We ran PET-MAD-S 1.6 (machine-learned potential) on MoHfN₂ (space group P6̄m2, hexagonal) (-1.5% (101̄0) biaxial strain) and found that its volume is 11 Å³ per atom.

Measurements on unstrained Nb3B2 (tetragonal, P4/mbm) find a = 6.185, c = 3.28 Å and a density of 7.95 g/cm³ (theoretical density). When Nb₃B₂ (space group P4/mbm, tetragonal) (+2% [110] uniaxial strain) is calculated with r²SCAN, the lattice constant a is 6.252 Å, the lattice constant c is 3.278 Å, the density is 7.786 g/cm³, the mean distance to the nearest neighbour is 2.236 Å, the shortest distance from Nb to its first shell of neighbours is 2.449 Å and the longest distance from Nb to its first shell of neighbours is 2.844 Å.

We ran GGA-PBEsol on Ni₁₂Fe₃Mn (space group P4/mmm, tetragonal) (+0.5% [110] uniaxial strain) and found that its net moment is 1.2 μB per atom.

We ran r²SCAN on La₆As₂SbBi₃ (space group C2/m, monoclinic) (+1% (010) biaxial strain) and found that its density of states within about 0.4 eV of the Fermi level is 0.138 states/eV per atom, its energy relative to the unstrained cell is 2.200 meV/atom and its mean in-plane stress, positive in tension is 1.050 GPa.

When Hf₂GeAs₃ (space group P4̄m2, tetragonal) is calculated with r²SCAN, the calculated band gap is 0.0 eV.

When Cu₂Pd₆B (space group Fm3̄m, cubic) (+3% (001) biaxial strain) is calculated with OFR2, the calculated band gap is 0.0 eV.

When Ni₂PdPt₂Fe₅ (space group P4/mmm, tetragonal) is calculated with r²SCAN (remark: doubtful: it includes the strain energy of another functional's geometry), the energy of formation is -0.2 eV per atom.

We ran r2SCAN+SOC on Hf2TaGe6 (space group C222) and found that its density of states within about 0.2 eV of the Fermi level is 0.266 states/eV per atom.

We ran OFR2 on Zn₁₂TaHfY₂ (space group P6̄m2, hexagonal) (remark: doubtful: it includes the strain energy of another functional's geometry) and found that its energy of formation is -0.2 eV per atom.

We ran HSE06+D3 on C₆H₁₂P₂O₈ (space group P1̄, triclinic) and found that its calculated band gap is 3.1 eV.

When ordered Sn₀.₅Si₀.₁₂₅Ge₀.₃₇₅ (space group R3m, rhombohedral) (+0.75% [0001] uniaxial strain) is calculated with optB88-vdW, the density of states within about 0.2 eV of the Fermi level is 0.111 states/eV per atom.

When lithium hexafluorostannate (space group R3, rhombohedral) (constrained to the Li₂PbF₆ lattice) is calculated with GGA-PBEsol, the shear modulus (Hill average) is 17.35 GPa, the Young's modulus (Hill average) is 42.91 GPa, the elastic constant C11 is 62.00 GPa, the elastic constant C12 is 18.99 GPa and the elastic constant C13 is 10.10 GPa.

We ran MACE-MPA-0 (machine-learned potential) on GaNi₇ (space group I4/mmm, tetragonal) and found that its shear modulus (Hill average) is 80.19 GPa, its Young's modulus (Hill average) is 210.7 GPa, its elastic constant C11 is 252.9 GPa, its elastic constant C12 is 161.1 GPa, its elastic constant C13 is 157.3 GPa and its elastic constant C33 is 240.1 GPa.

When ZrLuNO₂ (space group Imma, orthorhombic) is calculated with HSE, the onset of strong absorption (10 per μm) is 3.458 eV, the reflectance at 589 nm is 19.41 %, the refractive index at 589 nm is 2.572, the extinction coefficient at 589 nm is 0.085, the refractive index at 193 nm is 2.243 and the extinction coefficient at 193 nm is 0.989.

When Al₂GeS (space group I4̄2d, tetragonal) (under 4 GPa) is calculated with TASK, the onset of strong absorption (10 per μm) is 3.162 eV, the reflectance at 589 nm is 24.81 %, the refractive index at 589 nm is 2.985, the extinction coefficient at 589 nm is 0.000, the refractive index at 193 nm is 1.980 and the extinction coefficient at 193 nm is 2.276.

When Nb5Pb (space group Cmmm) (-1% biaxial strain in the (010) plane) is calculated with HSE, the volume is 18 Å³ per atom.

When Zn2HgTe3 (space group P1) (-1.2% uniaxial strain along [001]) is calculated with SevenNet-l3i5+D3(BJ) (machine-learned potential), the volume is 27 Å³ per atom.

We ran GGA-PBEsol on NiY₅Se₄ (space group I4/m, tetragonal) (+0.8% (001) biaxial strain) and found that its density of states within about 0.2 eV of the Fermi level is 0.680 states/eV per atom, its energy relative to the unstrained cell is 1.782 meV/atom and its mean in-plane stress, positive in tension is 1.477 GPa.

When Ga₆P₄SbAs (space group C222, orthorhombic) is calculated with GGA-PBEsol, the mean electron mass is 0.09 electron masses.

We ran r²SCAN on TiCdBaSe₄ (space group P2₁/m, monoclinic) (+1% (100) biaxial strain) (remark: doubtful) and found that its mean electron mass is 1.64 electron masses.

Experiment gives Sb (R-3m) a volume of 30.21 Å³/atom (299 K, diffraction). When antimony (space group P4/mmm, tetragonal) is calculated with r²SCAN, the volume is 29 Å³ per atom.

We ran PET-OMat-S (machine-learned potential) on Sn₂NiCo (space group P2₁/m, monoclinic) and found that its bulk modulus is 110 GPa.

We ran GGA-PBEsol on Al₅RhZr (space group P4/mmm, tetragonal) (-1.6% (100) biaxial strain) and found that its density of states within about 0.2 eV of the Fermi level is 0.326 states/eV per atom, its energy relative to the unstrained cell is 7.967 meV/atom and its mean in-plane stress, positive in tension is -4.742 GPa.

As measured, SiO2 (P42/mnm) has an optical gap of 8.75 eV (single crystal, 290 K, optical absorption threshold). We ran DD-PBE0 on stishovite (silicon dioxide) (space group P4₂/mnm, tetragonal) and found that its calculated smallest direct gap is 9.225 eV.